First-principles data

Task: estimate the GGA-PBEsol result for Zn-site Li (site 2 of 3) in ordered Mg0.25Zn0.75O (space group No. 156) (doped at 1 in 12, biaxially strained by -2% in the (0001) plane).
Answer: calculated max. energy gap near EF 1.419 eV and calculated occupied-unoccupied gap 0.000 eV
Experiment gives Mg0.25Zn0.75O (alloy, wurtzite, P63mc) a band gap of 3.8 eV (film, 300 K, optical absorption).

Task: estimate the HSE result for Cd-site Ag in HCdOCl (space group No. 186) (on 1 of 8 sublattice sites).
Answer: calculated max. energy gap near EF 2.501 eV, calculated occupied-unoccupied gap 0.000 eV, cell spin magnetic moment 1 Bohr magnetons and largest local spin magnetic moment μ_spin 0.396 Bohr magnetons